delafossite CuInO2 [R-3m], (11-20) surface, 6.7 Å film; GGA-PBE; IP: 4.74 eV
(001) rock-salt barium oxide surface, 8.4 Å film; rev-vdW-DF2; IP: 3.34 eV [experiment: BaO (Fm-3m): ionisation energy = 5 eV (photoemission threshold)]
rock-salt BaSe [Fm-3m], (001) surface, 13.1 Å film; WC; IP: 4.29 eV [experiment: BaSe (cubic, Fm-3m): ionisation energy = 4.7 eV (298 K, photoelectric threshold)]
(100) InSc<sub>2</sub>YN<sub>4</sub> surface [I-4m2, no. 119], 11.6 Å film; revTPSS; IP: 3.64 eV
SnZr<sub>2</sub>HfSe<sub>8</sub> [C2/m, no. 12], two-dimensional structure, 2 layers; PBE+D3(BJ); IP: 5.64 eV
(100) rutile titanium dioxide surface [P4<sub>2</sub>/mnm, no. 136], 11.6 Å film; GGA-PBE; IP: 7.62 eV [experiment: TiO2 (P42/mnm): ionisation energy = 8.2 eV ((110) face)]
(0001) alpha-quartz silica surface [P3<sub>2</sub>21, no. 154], 9.1 Å film; GGA-PBE; IP: 8.36 eV [experiment: SiO2 (amorphous): ionisation energy = 9.4 eV]
cesium hexafluorobromate (CsBrF<sub>6</sub>) [R-3, no. 148], (11-20) surface, 4.0 Å film; r2SCAN+D3(BJ); IP: 8.30 eV
tetragonal WO3 [P4/ncc], (100) surface, 7.9 Å film; r²SCAN; IP: 8.93 eV
(001) GeSiO<sub>4</sub> surface [C2, no. 5], 19.0 Å film; GGA-PBEsol; IP: 8.13 eV
InGa4As3Sb2 [Cm], (010) surface, 8.4 Å film; LDA; IP: 4.86 eV
MgSiO3 [C2/m], (100) surface, 15.5 Å film; GGA-PBEsol; IP: 6.55 eV
(010) Bi<sub>2</sub>Na<sub>2</sub>S<sub>3</sub>Te surface [Cm, no. 8], 6.3 Å film; PBE0@PBE; IP: 5.45 eV
(100) ZnCd<sub>2</sub>S<sub>3</sub> surface [I-4m2, no. 119], 6.1 Å film; GGA-PBE; IP: 5.86 eV
Ga<sub>2</sub>TeSe [P-3m1, no. 164], two-dimensional structure, 3 layers; HSE06@PBE (remark: doubtful); IP: 5.49 eV
(100) monoclinic gallium oxide surface, 18.2 Å film; PW91; IP: 7.07 eV
wurtzite CdTe [P63mc], (11-20) surface, 11.6 Å film; PBE+D3(BJ); IP: 5.36 eV [experiment: CdTe (F-43m): ionisation energy = 5.78 eV]
(0001) Bi<sub>2</sub>Mg<sub>2</sub>Ca surface [P-3m1, no. 164], 15.2 Å film; PW91; IP: 3.40 eV
BiSbSeTe<sub>2</sub>, silicon-for-antimony substitution in a sheet, 1 in 4; LAK (remark: doubtful); IP: 4.58 eV
Hf<sub>4</sub>TiZrS<sub>12</sub>, two-dimensional structure; optB88-vdW; IP: 6.69 eV
(010) Sc<sub>2</sub>InN<sub>3</sub> surface [Immm, no. 71], 9.1 Å film; LDA; IP: 4.44 eV
H<sub>2</sub>CdO<sub>2</sub>, neutral vacant oxygen site in a sheet, 35-atom cell; PBE0@PBE (remark: doubtful); IP: 5.73 eV
(001) orthorhombic CuSrO<sub>2</sub> surface, 7.8 Å film; PBE+D3(BJ); IP: 3.94 eV
Sb4Se3Te3 [Cm], sheet, 1 layer; HSE06@PBE (remark: doubtful); IP: 5.31 eV
CaF2 [Pnma], (010) surface, 3.6 Å film; GGA-PBE; IP: 9.23 eV [experiment: CaF2 (Fm-3m): ionisation energy = 11.96 eV (printed as work function, Fermi energy plus half the gap)]
(11-20) beta-sodium disulfide surface, 11.1 Å film; GGA-PBEsol; IP: 4.10 eV
silver(III) oxide (Ag<sub>2</sub>O<sub>3</sub>) [Fdd2, no. 43], (010) surface, 6.5 Å film; r²SCAN; IP: 6.81 eV
(100) ZnCd<sub>2</sub>S<sub>2</sub>Se surface [I-4m2, no. 119], 4.1 Å film; GGA-PBEsol; IP: 5.65 eV
beta-Ga2Se3 [Cc], (010) surface, 18.0 Å film; r2SCAN+D3(BJ); IP: 5.71 eV
(100) AlB<sub>2</sub>N<sub>3</sub> surface [Imm2, no. 44], 5.5 Å film; LDA; IP: 6.05 eV
(100) tetragonal hafnium oxide surface, 5.3 Å film; RPBE; IP: 4.41 eV
W<sub>2</sub>Se<sub>3</sub>S, two-dimensional structure; r²SCAN (remark: doubtful); IP: 5.26 eV